Calculated properties

When AgPtF6 (space group P-1) is calculated with HSE06 hybrid DFT, the computed minimum vertical gap between the valence and conduction bands is 1.67 eV and the crystal density is 6.01 g/cm3.
When KNa2P (space group Fm-3m) is calculated with HSE06 hybrid DFT, the computed minimum vertical gap between the valence and conduction bands is 1.77 eV.
When HfGe2O6 (space group P42/mnm) is calculated with HSE06 hybrid DFT, the computed minimum vertical gap between the valence and conduction bands is 4.41 eV.
When LiBiO2 (space group Iba2) is calculated with r2SCAN meta-GGA, the computed minimum vertical gap between the valence and conduction bands is 2.88 eV.
We ran r2SCAN+U on ordered Na0.75Li1.25FeO3 (space group P1) and found that its computed minimum vertical gap between the valence and conduction bands is 1.20 eV.
When Sc2SbS3Br3 (space group P21/m) is calculated with HSE06 hybrid DFT, the computed minimum vertical gap between the valence and conduction bands is 2.48 eV.
We ran r2SCAN meta-GGA on BaFeGe2O6 (space group I4/mmm) and found that its computed minimum vertical gap between the valence and conduction bands is 1.72 eV.
When ordered Rb0.5K1.5PtTe2 (space group Pmmn) is calculated with HSE06 hybrid DFT, the computed minimum vertical gap between the valence and conduction bands is 2.20 eV.
When LuAgSe2 (space group R-3m) is calculated with HSE06 hybrid DFT, the computed minimum vertical gap between the valence and conduction bands is 2.36 eV.
When Cu2SnBr6 (space group R-3) is calculated with HSE06 hybrid DFT, the computed minimum vertical gap between the valence and conduction bands is 1.17 eV.
When K2PtAs2 (space group Cmcm) is calculated with DFT (PBE), the computed minimum vertical gap between the valence and conduction bands is 0.15 eV.
We ran HSE06 hybrid DFT on ordered Si4Sb0.5As0.5 (space group R3m) and found that its computed minimum vertical gap between the valence and conduction bands is 1.32 eV.
Experiment gives KSc(SO4)2 (C2/m) a density of 2.58 g/cm³ (monoclinic, KFe(SO4)2 type, X-ray density). When KSc(SO4)2 (space group C2/m) is calculated with PBE0, the computed minimum vertical gap between the valence and conduction bands is 7.29 eV and the crystal density is 2.50 g/cm3.
We ran HSE06 hybrid DFT on Ca2ThO4 (space group Pbam) and found that its computed minimum vertical gap between the valence and conduction bands is 5.38 eV.
In the lab, Ba5Nb4O15 (P-3m1) shows a smallest direct gap of 3.9 eV (powder, diffuse reflectance). When hexagonal perovskite Ba5Nb4O15 is calculated with HSE06 hybrid DFT, the computed minimum vertical gap between the valence and conduction bands is 4.27 eV, the crystal density is 6.28 g/cm3 and the formation energy with respect to competing phases is -21 meV/atom.
When ordered Cd0.5Zn0.5S (space group I-42d) is calculated with HSEsol, the computed minimum vertical gap between the valence and conduction bands is 2.54 eV, the crystal density is 4.61 g/cm3 and the formation energy with respect to competing phases is 7 meV/atom.
When BaBi2O4 (space group I4/mmm) is calculated with r2SCAN+rVV10, the computed minimum vertical gap between the valence and conduction bands is 1.55 eV.
When K3AuGe4 (space group Pmmn) is calculated with HSE06 hybrid DFT, the computed minimum vertical gap between the valence and conduction bands is 1.29 eV.
Measurements on MgTe (F-43m) find a band gap of 3.4 eV (zincblende, direct, low temperature). Measurements on MgTe (wurtzite, P63mc) find a density of 3.86 g/cm³ (calculated (X-ray) density). When MgTe (space group F-43m) is calculated with HSE06 hybrid DFT, the computed minimum vertical gap between the valence and conduction bands is 3.27 eV, the crystal density is 3.73 g/cm3 and the formation energy with respect to competing phases is -505 meV/atom.
As measured, BaO (Fm-3m) has a smallest direct gap of 3.98 eV (NaCl type, single crystal, 2 K, direct gap at X point). When rock-salt BaO (space group Fm-3m) is calculated with HSE06 hybrid DFT, the computed minimum vertical gap between the valence and conduction bands is 3.32 eV.
When tetragonal CsAgCl2 is calculated with HSE06 hybrid DFT, the computed minimum vertical gap between the valence and conduction bands is 4.11 eV.
When KMnF4 (space group Fdd2) is calculated with HSE06 hybrid DFT, the computed minimum vertical gap between the valence and conduction bands is 4.63 eV.
We ran HSE06 hybrid DFT on KLa2CuTe6 (space group C2/c) and found that its computed minimum vertical gap between the valence and conduction bands is 0.36 eV.
When RaBaPo2 (space group P-3m1) is calculated with HSE06 hybrid DFT, the computed minimum vertical gap between the valence and conduction bands is 2.18 eV.